DFT results

formula & space group & experiment & method & result \\
\hline
LaRhH3 & Pm-3m & - & GGA-PBE & theoretical energy band gap 0.00 eV \\
ZrCaS2 & R-3m & - & r²SCAN & solar-weighted absorptance of a planar surface 43 %; −ε′/ε″ (633 nm) 0.15; reflectance (633 nm) 55 %; light transmittance τv of a layer of thickness 10 nm under daylight illumination 46 %; polarization-dependent reflectance difference (633 nm) 8 points; intermediate-to-maximum principal plasma frequency ratio 1 \\
NaScI2Cl6 & C2/m & - & HSE & theoretical minimum vertical gap between the valence and conduction bands 2.56 eV \\
RhAsTe & P213 & RhAsTe (pyrite type, Pa-3): density = 8.66 g/cm³ (298 K, X-ray density) & r²SCAN+D4 & crystal density 8.59 g/cc; formation energy ΔEcp relative to the most competing phases -42 meV atom⁻¹ \\
Cu3Au-type Ir3Ti & - & - & GGA-PBEsol & logarithmically averaged phonon energy ħω_log 17.9 meV; London magnetic penetration depth of the defect-free crystal 38 nm; superconducting coherence length in the clean limit 1676 nm; product λ⟨ω²⟩ of EPC constant and mean square phonon frequency 157 meV² \\
Ni(OH)2 & P41212 & Ni(OH)2 (P-3m1): band gap = 3.5 eV (powder, UV-Vis diffuse reflectance edge) & r²SCAN & theoretical minimum vertical gap between the valence and conduction bands 2.91 eV \\
marcasite-type RuAs2 & Pnnm & volume = 16.61 Å³/atom (diffraction) & r²SCAN & atomic volume 16.9 Å3/atom \\
La3PdAl3Ge2 & P-62m & - & r²SCAN & magnetic moment 0.00 μB per atom \\